| formula | symmetry | case | method | remark | result | experiment |
|---|---|---|---|---|---|---|
| B1 zirconium nitride | - | +6.75% shear strain between [001] and [110] | optPBE-vdW | doubtful | energy relative to the unstrained structure 18.47 meV/atom | - |
| BiZnS2Cl | C2/m, no. 12 | - | PBEsol | doubtful | electron effective mass m* 0.47 m_e | - |
| Ni4CoMn | Pmmm, no. 47 | - | PBEsol | - | volume per atom 10.5 Å3/atom | - |
| Nb4Rh | I4/m | - | PBEsol | - | volume per atom 16.7 Å3/atom | - |
| Cd2MnI5Cl | Cm | -1.5% uniaxial strain along [100] | MVS | - | largest local magnetic moment (spin contribution) 4.509 μ_B | - |
| Sn3Si5GeC3 | Cm | +1.5% biaxial strain in the (001) plane | PET-OMAD-S (machine-learned potential) | - | lowest optical phonon frequency at Γ (imaginary shown as negative) 99.16 1/cm | - |
| CdRb2F2Cl2 | I4/mmm, no. 139 | - | r2SCAN | without LO-TO splitting | top zone-centre optical mode 316 1/cm | - |
| Ba2Tl2O5 | Ima2 | -1.2% biaxial strain in the (001) plane | HSE06 | - | energy relative to the unstrained structure 2.215 meV/atom; mean biaxial stress (tension positive) -1.694 GPa | - |
| body-centered cubic molybdenum | - | -1% uniaxial strain along [110] | PBEsol | - | volume per atom 15.3 Å3/atom | unstrained Mo (Im-3m): volume 15.59 Å³/atom (diffraction) |
| NaCaP | P-62m | - | r2SCAN | - | electron effective mass m* 0.31 m_e | - |
| AlPd | P213, no. 198 | +1% biaxial strain in the (001) plane | r2SCAN | without LO-TO splitting | top zone-centre optical mode 336 1/cm | - |
| ScRuGa | P-62m | - | PET-OMat-S (machine-learned potential) | - | arithmetic mean of the Voigt and Reuss shear moduli 48.30 GPa; Hill-averaged Young's modulus 129.2 GPa; C11 202.7 GPa; C12 117.6 GPa; C13 101.1 GPa; C33 164.0 GPa | - |
| CuAu-ordered AlGaAs2 | - | - | r2SCAN+D3(BJ) | doubtful: it includes the strain energy of another functional's geometry | ΔE (vs. R3m phase) 1.21 meV/atom | - |
| wurtzite beryllium oxide | - | +2% biaxial strain in the (10-10) plane, other dimensions held | LDA | - | energy relative to the unstrained structure 9.261 meV/atom; mean biaxial stress (tension positive) 10.70 GPa | - |
| Al2Au2SeS3 | Cm, no. 8 | - | HSE06 | without LO-TO splitting | top zone-centre optical mode 427 1/cm | - |
| In5NAs3Sb | R3m, no. 160 | - | BEEF-vdW | - | volume per atom 28.6 Å3/atom | - |
| Zr2VMn | R-3m | - | SevenNet-l3i5 (machine-learned potential) | - | volume per atom 17.9 Å3/atom | - |
| Y4Ba3O9 | R-3, no. 148 | - | PBEsol | without LO-TO splitting | top zone-centre optical mode 677 1/cm | - |
| Zn3HgSeTe3 | R3m, no. 160 | at 3 GPa | HSE06 | - | volume per atom 27.4 Å3/atom | - |
| Cd3BeS4 | P-43m, no. 215 | - | PBEsol | without LO-TO splitting | top zone-centre optical mode 475 1/cm | - |
| AlGa2InSb4 | I-4, no. 82 | - | MS-B86bl | - | E_form -0.14 eV/atom | - |
| Th2ZnMgN4 | Pmm2, no. 25 | - | revTPSS | doubtful: it includes the strain energy of another functional's geometry | E_form -1.05 eV/atom | - |
| SnAu4Al3 | Im-3m, no. 229 | - | PBEsol | - | average DOS within approximately ±0.2 eV of the Fermi level 0.412 states/eV per atom | - |
| LiScTe2 | P3m1 | - | HSE06 | - | electron effective mass m* 0.68 m_e | - |
| wurtzite indium phosphide | P63mc, no. 186 | +1.5% uniaxial strain along [1-100], other dimensions held | Vashishta (force field) | - | lowest optical phonon frequency at Γ (imaginary shown as negative) 78.75 1/cm | - |
| K2CuF2Br2 | C2/m | - | r2SCAN+rVV10 | - | magnetic moment 0.14 μB per atom | - |
| Al2RuW | Amm2, no. 38 | - | rev-vdW-DF2 | - | average DOS within approximately ±0.2 eV of the Fermi level 0.739 states/eV per atom | - |
| NiTa | P4/nmm, no. 129 | - | PBEsol | - | ρ(300 K) 14.7 μΩ-cm | - |
| AuAgGe2Se2S4 | Cm, no. 8 | - | rVV10 | doubtful: the cell and its end members may not have kept one structure | ΔH_mix relative to AgGeSeS2 (C2/m) and AuGeSeS2 (C2/m) -7.414 meV/atom | - |
| γ-InSe | R3m | -3% uniaxial strain along [1-100] | TASK | - | calculated band gap 1.78 eV | unstrained InSe (R3m): band gap 1.35 eV (at an unstated temperature, from exciton peaks in transmission) |
| HfSr2S4 | I4/mmm, no. 139 | - | r2SCAN | - | optical absorption threshold at 10 per micron 2.479 eV; spectral reflectance at 589 nm 24.49 %; real refractive index (589 nm) 2.954; extinction coefficient κ (λ = 589 nm) 0.117; real refractive index (193 nm) 2.139; extinction coefficient κ (λ = 193 nm) 1.363 | - |
| AlPt2Ni2 | C2/m, no. 12 | - | HSE06 | - | lowest optical phonon frequency at Γ (imaginary shown as negative) 89.65 1/cm | - |